Simulation summary

We ran TM on SrCu2GeSb2 [P-3m1] (-2% biaxial strain in the (0001) plane) and found that its near-Fermi-level density of states (DOS, window half-width ≈ 0.2 eV) is 0.123 states/eV per atom.
We ran rVV10 on Ru3Ge [Pm-3m] (remark: doubtful) and found that its formation enthalpy is 0.27 eV per atom.
We ran BLYP on RuTi3Al4 [P4/mmm] (in the unit cell of RuCu3Al4) and found that its near-Fermi-level density of states (DOS, window half-width ≈ 0.2 eV) is 0.797 states/eV per atom.
We ran r²SCAN on CuSn2Sb3 [Cc] (2 GPa) and found that its mean atomic volume is 30.6 A^3/atom.
When chalcopyrite silver aluminium sulfide (+1% isotropic strain within the (100) plane) is calculated with GGA-PBEsol, the computed minimum vertical band gap is 1.762 eV. As measured, unstrained AgAlS2 (I-42d) has a band gap of 3.13 eV (single crystal, room-temperature gap).
We ran r²SCAN on TaCu5 [P-62m] ([0001] axis strained uniaxially by +2%) and found that its unit-cell parameter a is 4.470 Å, its cell length c is 4.432 Å, its crystal density is 10.80 g/cm^3, its average nearest-neighbor distance is 2.571 Å, its d_min(Ta–first shell) is 2.581 Å and its longest Ta–neighbour distance in the first coordination sphere is 2.683 Å.
When TeAsBr [P3m1] is calculated with r2SCAN+D3(BJ), the bulk modulus B0 is 28 GPa.
We ran HSEsol on AgCd2InSe4 [Cm] (in the unit cell of AgCd2GaSe4) and found that its computed bandgap energy is 0.68 eV.
When Ga2Se2Te [I41md] (+1.5% biaxial strain in the (001) plane) is calculated with HSE, the unit-cell parameter a is 7.459 Å, the cell length c is 10.80 Å, the crystal density is 4.697 g/cm^3, the average nearest-neighbor distance is 2.459 Å, the d_min(Te–first shell) is 2.579 Å and the longest Te–neighbour distance in the first coordination sphere is 2.579 Å. In the lab, unstrained Ga2Se2Te (I41md) shows a = 7.261, c = 10.72 Å (diffraction).
We ran CHGNet 0.3.0 (machine-learned potential) on Cu2GaMnSe4 [Ama2] (remark: not the ground state) and found that its mean atomic volume is 22.5 A^3/atom.
We ran HSE12 on PbCd4Se5 [Imm2] ([001] axis strained uniaxially by -1.5%) and found that its computed minimum vertical band gap is 2.451 eV.
When α-lithium oxide is calculated with MACE-MPA-0 (machine-learned potential), the isotropic shear modulus μ (Hill approximation) is 57.54 GPa, the polycrystalline Young's modulus (Hill) is 140.6 GPa, the C11 is 191.2 GPa, the C12 is 30.63 GPa, the C44 is 45.93 GPa and the Voigt-Reuss-Hill Poisson ratio ν_VRH is 0.222. Experimentally, it has a Young's modulus of 140 GPa (ceramic), a C11 of 202 GPa (300 K, inelastic neutron scattering), a C12 of 21.5 GPa (300 K, inelastic neutron scattering) and a C44 of 67 GPa.